{"formula": "MgVO3", "sg": "Cmcm", "xc": "r2SCAN+U", "mean linear CTE at 300 K [ppm/K]": 1.7, "average linear CTE (300–1000 K) [ppm/K]": 3.4, "coefficient of thermal expansion at 300 K in the full quasiharmonic approximation [ppm/K]": 1.7, "mean Gruneisen coefficient γ(300 K)": 0.28, "thermal pressure coefficient at 300 K [MPa/K]": 0.60, "ZPE-induced relative change in equilibrium volume [% of volume]": 0.75}
{"formula": "Heusler Co2FeGe", "sg": "Fm-3m", "xc": "r²SCAN", "mean linear CTE at 300 K [ppm/K]": 9.7, "average linear CTE (300–1000 K) [ppm/K]": 10.3, "coefficient of thermal expansion at 300 K in the full quasiharmonic approximation [ppm/K]": 10.2, "electronic part of the thermal expansion [ppm/K]": -0.1, "mean Gruneisen coefficient γ(300 K)": 1.83, "thermal pressure coefficient at 300 K [MPa/K]": 6.0}
{"formula": "kesterite Cu2ZnSnS4", "xc": "r²SCAN", "mean linear CTE at 300 K [ppm/K]": 9.8, "average linear CTE (300–1000 K) [ppm/K]": 10.7, "coefficient of thermal expansion at 300 K in the full quasiharmonic approximation [ppm/K]": 10.3, "mean Gruneisen coefficient γ(300 K)": 1.17, "thermal pressure coefficient at 300 K [MPa/K]": 2.2, "ZPE-induced relative change in equilibrium volume [% of volume]": 0.59}
{"formula": "aurostibite (AuSb2)", "xc": "r²SCAN", "mean linear CTE at 300 K [ppm/K]": 10.7, "average linear CTE (300–1000 K) [ppm/K]": 11.0, "coefficient of thermal expansion at 300 K in the full quasiharmonic approximation [ppm/K]": 11.4, "electronic part of the thermal expansion [ppm/K]": 0.1, "mean Gruneisen coefficient γ(300 K)": 1.60, "thermal pressure coefficient at 300 K [MPa/K]": 2.6}
{"formula": "Ta5Ga3", "sg": "I4/mcm", "xc": "r²SCAN", "mean linear CTE at 300 K [ppm/K]": 7.4, "average linear CTE (300–1000 K) [ppm/K]": 7.7, "coefficient of thermal expansion at 300 K in the full quasiharmonic approximation [ppm/K]": 7.7, "electronic part of the thermal expansion [ppm/K]": 0.1, "mean Gruneisen coefficient γ(300 K)": 1.78, "thermal pressure coefficient at 300 K [MPa/K]": 4.3}
{"formula": "Zr2Si", "sg": "I4/mcm", "xc": "r²SCAN", "mean linear CTE at 300 K [ppm/K]": 7.1, "average linear CTE (300–1000 K) [ppm/K]": 7.7, "coefficient of thermal expansion at 300 K in the full quasiharmonic approximation [ppm/K]": 7.3, "electronic part of the thermal expansion [ppm/K]": 0.1, "mean Gruneisen coefficient γ(300 K)": 1.40, "thermal pressure coefficient at 300 K [MPa/K]": 2.8}
{"formula": "BaZnO2", "sg": "P3_121", "xc": "r²SCAN", "mean linear CTE at 300 K [ppm/K]": 9.8, "average linear CTE (300–1000 K) [ppm/K]": 10.9, "coefficient of thermal expansion at 300 K in the full quasiharmonic approximation [ppm/K]": 10.2, "mean Gruneisen coefficient γ(300 K)": 1.25, "thermal pressure coefficient at 300 K [MPa/K]": 2.7, "ZPE-induced relative change in equilibrium volume [% of volume]": 0.66}
{"formula": "Lu3Ga5O12 garnet", "xc": "r²SCAN", "mean linear CTE at 300 K [ppm/K]": 7.3, "average linear CTE (300–1000 K) [ppm/K]": 8.6, "coefficient of thermal expansion at 300 K in the full quasiharmonic approximation [ppm/K]": 7.5, "mean Gruneisen coefficient γ(300 K)": 1.39, "thermal pressure coefficient at 300 K [MPa/K]": 3.9, "ZPE-induced relative change in equilibrium volume [% of volume]": 0.69}
{"formula": "FeIr3", "sg": "Pm-3m", "xc": "r²SCAN", "mean linear CTE at 300 K [ppm/K]": 8.3, "average linear CTE (300–1000 K) [ppm/K]": 8.7, "coefficient of thermal expansion at 300 K in the full quasiharmonic approximation [ppm/K]": 8.7, "electronic part of the thermal expansion [ppm/K]": 0.1, "mean Gruneisen coefficient γ(300 K)": 2.53, "thermal pressure coefficient at 300 K [MPa/K]": 7.5}
{"formula": "omega-Ti", "xc": "r²SCAN", "mean linear CTE at 300 K [ppm/K]": 10.1, "average linear CTE (300–1000 K) [ppm/K]": 10.5, "coefficient of thermal expansion at 300 K in the full quasiharmonic approximation [ppm/K]": 10.5, "electronic part of the thermal expansion [ppm/K]": -0.1, "mean Gruneisen coefficient γ(300 K)": 1.17, "thermal pressure coefficient at 300 K [MPa/K]": 2.7, "experimental value": "linear thermal expansion coefficient = 8.36 10⁻⁶/K (polycrystal, 300 K, X-ray diffraction); Ti (P63/mmc): Grüneisen parameter = 1.09 (zero-pressure value)"}
{"formula": "CrWO4", "sg": "Cmmm", "xc": "r2SCAN+U", "mean linear CTE at 300 K [ppm/K]": 3.6, "average linear CTE (300–1000 K) [ppm/K]": 5.0, "coefficient of thermal expansion at 300 K in the full quasiharmonic approximation [ppm/K]": 3.7, "mean Gruneisen coefficient γ(300 K)": 0.92, "thermal pressure coefficient at 300 K [MPa/K]": 2.6, "ZPE-induced relative change in equilibrium volume [% of volume]": 0.61}
{"formula": "β1-Cu3Al", "sg": "Fm-3m", "xc": "r²SCAN", "mean linear CTE at 300 K [ppm/K]": 16.2, "average linear CTE (300–1000 K) [ppm/K]": 17.0, "coefficient of thermal expansion at 300 K in the full quasiharmonic approximation [ppm/K]": 18.0, "mean Gruneisen coefficient γ(300 K)": 2.24, "thermal pressure coefficient at 300 K [MPa/K]": 7.1, "ZPE-induced relative change in equilibrium volume [% of volume]": 0.63}
{"formula": "LaPtGe", "sg": "I4_1md", "xc": "r²SCAN", "mean linear CTE at 300 K [ppm/K]": 9.6, "average linear CTE (300–1000 K) [ppm/K]": 9.9, "coefficient of thermal expansion at 300 K in the full quasiharmonic approximation [ppm/K]": 10.1, "electronic part of the thermal expansion [ppm/K]": 0.1, "mean Gruneisen coefficient γ(300 K)": 1.72, "thermal pressure coefficient at 300 K [MPa/K]": 3.0}
{"formula": "Cu2In2O5", "sg": "Pna2_1", "xc": "r²SCAN", "mean linear CTE at 300 K [ppm/K]": 5.8, "average linear CTE (300–1000 K) [ppm/K]": 7.1, "coefficient of thermal expansion at 300 K in the full quasiharmonic approximation [ppm/K]": 5.9, "mean Gruneisen coefficient γ(300 K)": 0.89, "thermal pressure coefficient at 300 K [MPa/K]": 2.5, "ZPE-induced relative change in equilibrium volume [% of volume]": 0.65}
{"formula": "WRu7", "sg": "P-6m2", "xc": "r²SCAN", "mean linear CTE at 300 K [ppm/K]": 6.1, "average linear CTE (300–1000 K) [ppm/K]": 6.5, "coefficient of thermal expansion at 300 K in the full quasiharmonic approximation [ppm/K]": 6.3, "electronic part of the thermal expansion [ppm/K]": 0.1, "mean Gruneisen coefficient γ(300 K)": 2.11, "thermal pressure coefficient at 300 K [MPa/K]": 6.0}
{"formula": "HP-clinoenstatite MgSiO3", "xc": "r²SCAN", "mean linear CTE at 300 K [ppm/K]": 9.8, "average linear CTE (300–1000 K) [ppm/K]": 11.6, "coefficient of thermal expansion at 300 K in the full quasiharmonic approximation [ppm/K]": 10.9, "mean Gruneisen coefficient γ(300 K)": 1.15, "thermal pressure coefficient at 300 K [MPa/K]": 3.0, "ZPE-induced relative change in equilibrium volume [% of volume]": 0.95, "experimental value": "MgSiO3 (Pbca): Grüneisen parameter = 1.05 (single crystal, 295 K); MgSiO3 (steatite): linear thermal expansion coefficient = 10.83 10⁻⁶/K (298 to 1773 K)"}
{"formula": "Ti2Si", "sg": "I4/mcm", "xc": "r²SCAN", "mean linear CTE at 300 K [ppm/K]": 7.6, "average linear CTE (300–1000 K) [ppm/K]": 8.5, "coefficient of thermal expansion at 300 K in the full quasiharmonic approximation [ppm/K]": 7.8, "electronic part of the thermal expansion [ppm/K]": 0.1, "mean Gruneisen coefficient γ(300 K)": 1.41, "thermal pressure coefficient at 300 K [MPa/K]": 3.3}
{"formula": "Y9In3N2", "sg": "P-3m1", "xc": "r²SCAN", "mean linear CTE at 300 K [ppm/K]": 11.6, "average linear CTE (300–1000 K) [ppm/K]": 12.2, "coefficient of thermal expansion at 300 K in the full quasiharmonic approximation [ppm/K]": 12.2, "mean Gruneisen coefficient γ(300 K)": 1.50, "thermal pressure coefficient at 300 K [MPa/K]": 2.4, "ZPE-induced relative change in equilibrium volume [% of volume]": 0.44}
{"formula": "rocksaline MgMoN2", "xc": "r²SCAN", "mean linear CTE at 300 K [ppm/K]": 5.6, "average linear CTE (300–1000 K) [ppm/K]": 7.2, "coefficient of thermal expansion at 300 K in the full quasiharmonic approximation [ppm/K]": 5.7, "mean Gruneisen coefficient γ(300 K)": 1.48, "thermal pressure coefficient at 300 K [MPa/K]": 4.3, "ZPE-induced relative change in equilibrium volume [% of volume]": 0.78}
{"formula": "perovskite YGaO3", "xc": "r²SCAN", "mean linear CTE at 300 K [ppm/K]": 8.2, "average linear CTE (300–1000 K) [ppm/K]": 9.7, "coefficient of thermal expansion at 300 K in the full quasiharmonic approximation [ppm/K]": 8.5, "mean Gruneisen coefficient γ(300 K)": 1.63, "thermal pressure coefficient at 300 K [MPa/K]": 4.8, "ZPE-induced relative change in equilibrium volume [% of volume]": 0.75}
{"formula": "Ti3VC4", "sg": "Cmmm", "xc": "r²SCAN", "mean linear CTE at 300 K [ppm/K]": 6.8, "average linear CTE (300–1000 K) [ppm/K]": 8.4, "coefficient of thermal expansion at 300 K in the full quasiharmonic approximation [ppm/K]": 7.0, "electronic part of the thermal expansion [ppm/K]": 0.1, "mean Gruneisen coefficient γ(300 K)": 1.87, "thermal pressure coefficient at 300 K [MPa/K]": 5.5}
{"formula": "MnPtF6", "sg": "R-3", "xc": "r2SCAN+U", "mean linear CTE at 300 K [ppm/K]": 18.4, "coefficient of thermal expansion at 300 K in the full quasiharmonic approximation [ppm/K]": 21.0, "mean Gruneisen coefficient γ(300 K)": 0.49, "thermal pressure coefficient at 300 K [MPa/K]": 1.2, "ZPE-induced relative change in equilibrium volume [% of volume]": 1.16, "mean atomic volume Vat (T = 300 K) [Å³ per atom]": 13.53, "experimental value": "volume = 13.30 Å³/atom (diffraction)"}
{"formula": "4H-SiC", "xc": "r²SCAN", "mean linear CTE at 300 K [ppm/K]": 2.5, "average linear CTE (300–1000 K) [ppm/K]": 4.3, "coefficient of thermal expansion at 300 K in the full quasiharmonic approximation [ppm/K]": 2.5, "mean Gruneisen coefficient γ(300 K)": 0.77, "thermal pressure coefficient at 300 K [MPa/K]": 1.6, "ZPE-induced relative change in equilibrium volume [% of volume]": 0.81, "experimental value": "linear thermal expansion coefficient = 4 10⁻⁶/K (4H); SiC (phase not stated): Grüneisen parameter = 0.76 (300 K)"}
{"formula": "SnS2", "sg": "Fd-3m", "xc": "r²SCAN", "mean linear CTE at 300 K [ppm/K]": 9.2, "average linear CTE (300–1000 K) [ppm/K]": 9.8, "coefficient of thermal expansion at 300 K in the full quasiharmonic approximation [ppm/K]": 9.4, "mean Gruneisen coefficient γ(300 K)": 0.77, "thermal pressure coefficient at 300 K [MPa/K]": 1.2, "ZPE-induced relative change in equilibrium volume [% of volume]": 0.47}